Simulation summary

Q: What does optB86b-vdW+U give for triclinic C10HgMn2O10 (P-1, #2) (ε_biax = +1.5% in the (010) plane)?
A: The theoretical E_gap is 2.81 eV.

Task: estimate the evGW@r2SCAN result for cubic K2TeBr6 (Fm-3m) (-2% uniaxial strain along [001]).
Answer: theoretical E_gap 3.70 eV
In the lab, unstrained K2TeBr6 (P21/c) shows an optical gap of 2.17 eV (optical).

Task: estimate the HLE17 result for NaHS (Aem2) (on the lattice of AgHS).
Answer: theoretical E_gap 4.76 eV

Q: What does PBEsol give for RbF5 (I41/amd) (on the lattice of KF5)?
A: The theoretical E_gap is 1.13 eV.

Q: What does r2SCAN-L give for tetragonal Ba2Pt3CuSn4 (P-4m2, #115) (under uniaxial strain of +3% in the [001] direction)?
A: The theoretical E_gap is 0.00 eV.

Q: What does HSE06 give for Ca2Sc2O5 (C2/m)?
A: The theoretical E_gap is 5.08 eV.

Q: What does HSE12 give for Ni4PtAl3 (P4/mmm)?
A: The theoretical E_gap is 0.00 eV.

Q: What does HSE06 give for cubic VCu3 (Fm-3m, #225)?
A: The theoretical E_gap is 0.00 eV.

Q: What does HSE06 give for monoclinic Ag2Cr2SnS6 (C2/c, #15)?
A: The theoretical E_gap is 1.91 eV.

Q: What does HSE06 give for trigonal AcFeO6Cl (P312, #149) (remark: doubtful)?
A: The theoretical E_gap is 1.25 eV.

Q: What does PBEsol+DMFT give for hexagonal VNi6Ge6 (P6/mmm, #191)?
A: The theoretical E_gap is 0.00 eV.

Task: estimate the PBEsol result for rhombohedral Nb4W2PtCu (R-3m, #166).
Answer: theoretical E_gap 0.00 eV